compound	space group	case	method	remark	result	measured
TiV3O8	P2/m	-	revPBE	-	DOS near EF (about ±0.4 eV) 0.432 states/eV per atom; spin polarisation near the Fermi level 93.54 %; largest single-site spin moment (m_max) 1.147 μB	-
Ru₂CoCu	Pmm2, No. 25	-	DFT (LDA)	-	total magnetic moment per atom 0.39 Bohr magnetons per atom	-
PbZnSe₂	-	sheet, ε_biax = +1.5% in plane	DFT-PBE	-	average nearest-neighbor distance 2.632 angstrom; z_max − z_min of the atomic positions 4.997 angstrom; shortest bond length from Se to its first coordination sphere 2.435 angstrom; distance from Se to its farthest first-shell neighbor 2.829 angstrom	-
Ca₂P	R3̄m, No. 166	-	DFT (LDA)	-	product of resistivity and electron mean free path in the ab plane 29.27 10⁻¹⁶ Ω m²; ρλ figure of merit for c-axis transport 42.24 10⁻¹⁶ Ω m²	-
Ba₃ZrTi₂O₉	Pmm2, No. 25	[010]–[100] shear strain: +2.25%	PET-OMat-S (machine-learned potential)	doubtful: the cell may not be fully relaxed	strain energy Es 2.240 meV atom⁻¹; stress in shear 2.278 GPa	-
Ce₂HfO₆	Immm, No. 71	-	MACE-MPA-0 (machine-learned potential)	-	Debye temperature from elastic constants 408.6 K	-
ordered Sn₀.₇₅Ge₀.₂₅O₂	C2/m, No. 12	[010] axis strained by -2.4%, remaining dimensions unchanged	DFT-PBEsol	-	hole effective mass mh* harmonically averaged over directions 1.431 m0; strain energy Es 9.746 meV atom⁻¹; σ_uniaxial (tensile > 0) -11.07 GPa	-
PtS₂	P3̄m1, No. 164	-	GFN1-xTB (tight binding)	-	min. optical phonon freq. at Γ (imag. as negative) -182.0 cm⁻¹	-
CeHf₃Si₄	Pm, No. 6	-	r2SCAN+rVV10	doubtful	DOS near EF (about ±0.2 eV) 0.589 states/eV per atom	-
Mo₂Ru₂CP₃	P3m1, No. 156	-	PET-MAD-S 1.6 (machine-learned potential)	-	incompressibility 226 GPa	-
ordered In₀.₅Al₀.₅P₀.₅As₀.₅	R3m, No. 160	-1% equibiaxial strain in (0001)	DFT (LDA)	without LO-TO splitting	highest Γ-point phonon frequency 397 cm⁻¹	-
FeSe	P4/nmm, No. 129	+3% strain applied along the [110] axis	DFT-PBE	doubtful	DOS near EF (about ±0.2 eV) 0.726 states/eV per atom; average Fermi velocity 2.465 10⁵ m/s	-
Li3Mg5	P3m1	-	WC	-	calculated bandgap energy 0.00 eV	-
NbNO	I4₁md, No. 109	+2% strain applied along the [110] axis	DFT-PBEsol	-	strain energy Es 2.799 meV atom⁻¹; σ_uniaxial (tensile > 0) 3.546 GPa	-
Co₂AgCu	Cm, No. 8	-	DFT-PBEsol	-	ΔEf 0.31 eV/atom	-
TiNbSi₄	P2₁/m, No. 11	-	PET-MAD-S 1.6 (machine-learned potential)	-	volume 14.4 A^3/atom	-
ordered Mg₀.₇₅Zn₀.₂₅O	Imm2, No. 44	-2% strain applied along the [100] axis	DFT-PBE	-	min. optical phonon freq. at Γ (imag. as negative) 157.7 cm⁻¹; mean electronic dielectric constant ε∞ 3.343; long-wavelength refractive index n∞ averaged over polarisation directions 1.828	-
ordered Si₀.₃₇₅Ge₀.₆₂₅	Pm, No. 6	+2% (010) biaxial strain, out-of-plane dimension fixed	DFT-PBEsol	doubtful	strain energy Es 10.19 meV atom⁻¹	-
Pd₂GeSi₂	I4/mmm, No. 139	in the Ni₂GeSi₂ lattice	DFT-r2SCAN	-	calculated bandgap energy 0.00 eV	-
rhombohedral BaTiO₃	-	-1.5% equibiaxial strain in (0001)	PET-OMAD-S (machine-learned potential)	-	volume 12.5 A^3/atom	unstrained BaTiO3 (R3m): volume = 12.84 Å³/atom (diffraction)
Pd₃P₂S₈	P3̄m1, No. 164	-1.5% strain applied along the [11̄00] axis	HSE06@PBE	-	calculated minimum direct band gap 2.712 eV	-
cubic ScPb₂TaO₆	-	-	DFT-PBE	-	CBM effective mass 0.28 m0	-
La₂TaAsO₈	Cm, No. 8	-2% equibiaxial strain in (001)	DFT-PBEsol	-	strain energy Es 3.450 meV atom⁻¹; avg. in-plane stress (+ = tension) -1.942 GPa	-
Ni3CuAl4	R-3m	+2% biaxial strain in the (0001) plane, other dimensions held	DFT-PBEsol	-	DOS near EF (about ±0.2 eV) 0.344 states/eV per atom; strain energy Es 11.49 meV atom⁻¹; avg. in-plane stress (+ = tension) 7.354 GPa	-
MgZnO2	Pmc21	-	DFT-r2SCAN	-	min. optical phonon freq. at Γ (imag. as negative) 99.40 cm⁻¹; mean electronic dielectric constant ε∞ 3.389; long-wavelength refractive index n∞ averaged over polarisation directions 1.841	-
Rh₃Ge	Pm3̄m, No. 221	-	revTPSS	doubtful: it includes the strain energy of another functional's geometry	ΔEf -0.27 eV/atom	-
NbSe2	-	sheet, on the lattice of MoSe2	DFT-PBE	-	average nearest-neighbor distance 2.585 angstrom; z_max − z_min of the atomic positions 3.467 angstrom; average nearest-neighbor distance at the 6-coordinate Nb site 2.585 angstrom	-
Nb₃CrSe₆	P6₃22, No. 182	-	DFT-PBEsol	-	total magnetic moment per atom 0.30 Bohr magnetons per atom	-
ordered SnSe₀.₅Te₀.₅	-	sheet, in the Ge₂SeTe lattice	rev-vdW-DF2	doubtful: the cells may differ in a second way, such as a distortion that only some of them made, so their differences needn't come from the stated change	DOS near EF (about ±0.2 eV) 0.139 states/eV per atom	-
SnGe3O8	Pmmm	+3% biaxial strain in the (001) plane	PET-MAD-S 1.6 (machine-learned potential)	-	strain energy Es 33.94 meV atom⁻¹; avg. in-plane stress (+ = tension) 16.83 GPa	-
RuCoNiSi₆	Imm2, No. 44	-	PET-OMat-S (machine-learned potential)	-	volume 13.8 A^3/atom	-
KNaAgI₃	Pmm2, No. 25	-	DFT-PBE	-	hole effective mass mh* harmonically averaged over directions 1.371 m0	-